Computed values

Crystal  Space group  System  lab value  Method  Remark  Result
β-ruthenium tetraphosphide (010)  -  13.2 Å thick film  -  PBE  -  VBM depth below vacuum 5.16 eV
orthorhombic Ti3SiO8  Immm  -  -  PBEsol  -  mean interatomic distance between silicon and its 6 nearest neighbouring atoms 1.812 Å
orthorhombic CoFe (100)  Cmmm  8.4 Å thick film  -  PBEsol  -  largest local magnetic moment (spin contribution) 2.867 μB
MoSSe  P63mc  sheet, 2 layers  -  LDA  doubtful  conduction band minimum below the vacuum level 3.65 eV
rhombohedral molybdenum(IV) sulfide  -  two-dimensional (2D) nanosheet, N = 2 layers  MoS2 (2H monolayer, P63/mmc): ionisation energy 6.02 eV (monolayer, UPS)  RPBE  doubtful  VBM depth below vacuum 5.27 eV
rutile-type iridium dioxide  -  F substitutional on O, sublattice concentration 1/16  -  PBE  -  substitution energy E_sub 0.33 eV
Zr6CoGa2  P-62m  -  -  MACE-MPA-0 (machine-learned potential)  -  E_f -0.43 eV per atom
Sn2S3Se  Ima2  Al substituting for Sn (next to 5 S and 1 Se), 1 in 8  -  PBE  -  substitution energy E_sub -0.55 eV
monoclinic zirconium(IV) sulfide (001)  P2_1/c  12.4 Å thick film  -  PBEsol  -  E_surf 0.91 J/m²
hexagonal InC (0001)  P6_3/mmc  10.0 Å thick film  -  revPBE+D3(BJ)  doubtful: it includes the strain energy of another functional's geometry  E_surf 0.74 J/m²
rhombohedral Ti4HfCN4  R3m  -  -  PBE  -  a-axis lattice constant 3.072 Å; c 37.35 Å
CuPt-ordered InGaSb2  R3m  -  -  LDA  -  atomic volume 30.7 A^3/atom
rhombohedral CdSnSb2  R3m  -  -  r2SCAN  doubtful: it includes the strain energy of another functional's geometry  E_f -0.03 eV per atom
Zr2N2ClBr  -  vanadium substitutional on Zr (site 1 of 2) in a sheet, sublattice concentration 1/8  -  PBE  -  a-axis lattice constant 3.614 Å; separation of the outermost nuclei along the surface normal 6.408 Å; average bond length at the dopant site (4 nearest neighbors) 1.958 Å; per-atom area change ΔA/A_0 -1.820 %
rhombohedral YLuO3  R3c  -  -  MACE-MPA-0+D3(BJ) (machine-learned potential)  -  K_0 150 GPa
orthorhombic HgCdSeTe  Pmm2  Sb substitutional on Te, doped with 12.5% antimony  -  r2SCAN  -  a-axis lattice constant 4.505 Å; length of lattice vector b 4.509 Å; c 6.341 Å; average bond length at the dopant site (4 nearest neighbors) 2.732 Å; atomic volume change ΔΩ/Ω_0 -0.239 %
tetragonal HfCoNiSi2 (100)  I-4m2  5.5 Å thick film  -  LDA  doubtful: it includes the strain energy of another functional's geometry  E_surf 2.93 J/m²
BiSbSeTe2  R3m  -  -  HSE06  doubtful: the step to a band edge, which was taken from another method's bands, may not hold here  computed smallest direct gap 0.204 eV
trigonal InGaSe2  P-3m1  -  -  HSE06@PBE  -  computed smallest direct gap 1.078 eV
rhombohedral Al5P3As2 (11-20)  R3m  7.9 Å thick film  -  TPSS  -  conduction band minimum below the vacuum level 4.34 eV
Cd8TeSe7  P3m1  -  -  bond-order (force field)  -  atomic volume 28.3 A^3/atom
Ba3Al2Si2  Immm  Ge substituting for Si, 10% Ge  -  PBEsol  -  electronic density of states near the Fermi level (within about 0.4 eV) 0.532 states/eV per atom
Mg5S3Te2  I-4m2  (100) surface, 8.6 Å film  -  PBEsol  -  VBM depth below vacuum 5.47 eV
orthorhombic TiTaNbN3  Pmm2  neutral antisite Ta on the Ti sublattice, periodic cell with 24 atoms  -  PBEsol  -  electronic density of states near the Fermi level (within about 0.4 eV) 0.362 states/eV per atom
trigonal In3GaSe2S2  P3m1  Br substitutional on S (site 2 of 2), sublattice concentration 1/8  -  PBE+D3(BJ)  -  a-axis lattice constant 3.912 Å; c 16.26 Å; average bond length at the dopant site (3 nearest neighbors) 2.857 Å; atomic volume change ΔΩ/Ω_0 1.474 %
chalcopyrite CuInSe2  I-42d  (110) surface, 8.3 Å film  -  PBE+D3(BJ)+U  doubtful: it includes the strain energy of another functional's geometry  E_surf 0.55 J/m²
CaTi2S4  P2/m  Pb substituting for Ti (site 2 of 2), 25% Pb  -  r2SCAN  -  electronic density of states near the Fermi level (within about 0.4 eV) 0.397 states/eV per atom
tetragonal AgCuSn (001)  I4/mmm  19.2 Å thick film  -  r2SCAN  -  electronic density of states near the Fermi level (within about 0.2 eV) 0.298 states/eV per atom
D022 vanadium trialuminide (100)  -  7.5 Å thick film  -  PBE  -  E_surf 1.91 J/m²
trigonal Cd2SeTe  P3m1  -  -  r2SCAN  -  atomic volume 32.0 A^3/atom
beta-tin monotelluride  -  -  volume 31.55 Å³/atom (diffraction)  PET-MAD-S 1.6 (machine-learned potential)  -  atomic volume 32.6 A^3/atom
Ruddlesden-Popper Ba2ZrO4  I4/mmm  -  -  vdW-DF-cx  -  computed smallest direct gap 3.146 eV